| formula | space group | system | method | remark | result | measured |
|---|---|---|---|---|---|---|
| V3NbO10 | Pm | point defect Ta_V (site 1 of 3), with 8.33% tantalum | r2SCAN meta-GGA | - | computed largest spacing between adjacent energy levels near the Fermi level 1.752 eV; computed HOMO-LUMO gap 1.752 eV | - |
| MoW2ZrN2 (110) surface | P4mm | film 4.3 angstroms in thickness | PBEsol+DMFT | - | largest screened d-shell local moment in the paramagnetic phase 0.218 Bohr magnetons; maximum instantaneous local moment of a d shell 1.822 Bohr magnetons; mass enhancement m*/m 1.062 | - |
| MoTa2HfC4 | I-4m2 | point defect V_Mo×, 32-atom supercell, referenced to the pure elements | DFT-LDA | doubtful: it includes the strain energy of another functional's geometry | defect formation enthalpy ΔHf 3.73 eV | - |
| Cu13Ni2 (010) surface | P-1 | film 10.7 angstroms in thickness | HISS | doubtful: it includes the strain energy of another functional's geometry | γ_surf 1.63 J/m2 | - |
| Ruddlesden–Popper Sn2Ba3O7 | - | point defect In_Sn, 1 out of 4 | MACE-MPA-0 (machine-learned potential) | - | substitution energy 1.54 eV | - |
| Zr2S3 | R-3 | point defect H_i×, 40-atom simulation cell | HSE06 hybrid DFT | - | electronic density of states near the Fermi level (within about 0.4 eV) 0.311 states/eV per atom | - |
| ordered Ba0.5Sr0.25Ca0.25O | P4/mmm | - | HSE06 hybrid DFT | - | mean atomic volume 18.6 Å^3/atom | - |
| NiCoZr3Si3 | Amm2 | point defect Fe_Ni, 1 out of 6 | r²SCAN+rVV10 | - | electronic density of states near the Fermi level (within about 0.4 eV) 0.674 states/eV per atom | - |
| PdCo (11-20) surface | P-6m2 | film 4.0 angstroms in thickness | r2SCAN meta-GGA | - | γ_surf 1.95 J/m2 | - |
| tantalum triselenide | P2_1/m | - | r²SCAN+D3(BJ) | - | cell length a 9.880 angstrom; lattice constant b 3.506 angstrom; c lattice constant 10.48 angstrom; density ρ 7.975 g cm⁻³; mean distance to the closest neighbouring atom 2.620 angstrom; interaxial angle β in the conventional cell 106.5 ° | a = 9.834, c = 10.421 Å (single crystal, 295 K, single-crystal X-ray diffraction, on the paper's own axes) |
| AuBa2O2Br | R-3m | - | HSE06 hybrid DFT | - | cell length a 4.323 angstrom; c lattice constant 30.21 angstrom; density ρ 5.947 g cm⁻³; mean distance to the closest neighbouring atom 2.435 angstrom; minimum atomic pair distance r_min 1.999 angstrom | - |
| MoTaTi2S8 | Imm2 | - | r²SCAN+D3(BJ) | - | computed energy band gap 0.00 eV | - |
| Sc3PTe (010) surface | P2_1/m | film 3.9 angstroms in thickness | r²SCAN+SOC | doubtful: it includes the strain energy of another functional's geometry | γ_surf 1.10 J/m2 | - |
| ZnCo3Y2Ge4 | C222 | point defect Sc_Y, 1 out of 6 | DFT (PBEsol) | - | electronic density of states near the Fermi level (within about 0.4 eV) 0.705 states/eV per atom; degree of spin polarisation around EF -9.55 %; total spin moment per cell 1.54 Bohr magnetons; highest spin magnetic moment among all atomic sites 0.588 Bohr magnetons | - |
| Ga5InSb6 | P3m1 | point defect V_Ga× (site 3 of 5), 48-atom supercell, referenced to the pure elements | r²SCAN-L | doubtful: it includes the strain energy of another functional's geometry | defect formation enthalpy ΔHf 2.08 eV | - |
| IrCo5 | P-62m | - | DFT (PBEsol) | - | mean atomic volume 11.1 Å^3/atom | - |
| Ir2Al3 | P-3m1 | - | r2SCAN meta-GGA | - | cell length a 4.178 angstrom; c lattice constant 5.122 angstrom | - |
| Sr2Zn3 | Cmce | (110) surface, 9.9 Å film | HSE06 hybrid DFT | doubtful: it includes the strain energy of another functional's geometry | γ_surf 0.59 J/m2 | - |
| AgAuScY (110) surface | F-43m | film 7.4 angstroms in thickness | r2SCAN meta-GGA | - | WF 3.40 eV | - |
| AlMn5Nb4 | P4/mmm | - | DFT (PBEsol) | - | total magnetic moment per atom 0.12 μB per atom | - |
| In2Te | - | (110)-oriented film, approximately 12 Å thick, with Ag on the outermost In sites | HISS | - | computed energy band gap 0.00 eV | - |
| VWS4 | P-3m1 | point defect Cr_V, 1 out of 6 | MS-PBEl | - | electronic density of states near the Fermi level (within about 0.4 eV) 0.180 states/eV per atom; degree of spin polarisation around EF -59.47 %; total spin moment per cell 4.855 Bohr magnetons; highest spin magnetic moment among all atomic sites 1.976 Bohr magnetons | - |
| hafnium trisulfide | P2_1/m | point defect Bi_Hf, 1 out of 8 | MVS | - | total spin moment per cell 0.996 Bohr magnetons; highest spin magnetic moment among all atomic sites 0.117 Bohr magnetons | - |
| Ni3Pt5Fe2 | P4/mmm | - | HSE06 hybrid DFT | doubtful: it includes the strain energy of another functional's geometry | heat of formation -0.41 eV atom⁻¹ | - |
| Co4MnGe6 (001) surface | I-42m | film 8.5 angstroms in thickness | HISS | - | total magnetic moment per atom 0.65 μB per atom | - |
| Ti5Ru3 | P4/mmm | - | r2SCAN meta-GGA | - | cell length a 3.071 angstrom; c lattice constant 12.67 angstrom; density ρ 7.536 g cm⁻³; mean distance to the closest neighbouring atom 2.643 angstrom; minimum atomic pair distance r_min 2.637 angstrom | - |
| SnGe9 | I-4m2 | neutral Ge vacancy (site 5 of 5), 30-atom cell, Ge-rich | PET-OMat-S (machine-learned potential) | - | defect formation enthalpy ΔHf 1.58 eV | - |
| RhInNa2O4 | P2/m | point defect Mg_Na (site 1 of 2), 1 out of 8 | r2SCAN meta-GGA | - | substitution energy -0.41 eV | - |
| GaCu2La2 | P4/mbm | - | DFT-LDA | - | electronic density of states near the Fermi level (within about 0.4 eV) 0.759 states/eV per atom | - |
| Sn2Pb2MgSe5 (100) surface | Imm2 | film 8.3 angstroms in thickness | LAK | - | ionization potential 4.51 eV | - |
| PtGeSb (001) surface | P2_1/c | film 8.8 angstroms in thickness | r2SCAN meta-GGA | doubtful: it includes the strain energy of another functional's geometry | γ_surf 0.95 J/m2 | - |
| CoK2S2 | Ibam, #72 | K-site Rb, 1 out of 12 | HSE06 hybrid DFT | not the ground state | substitution energy 0.09 eV | - |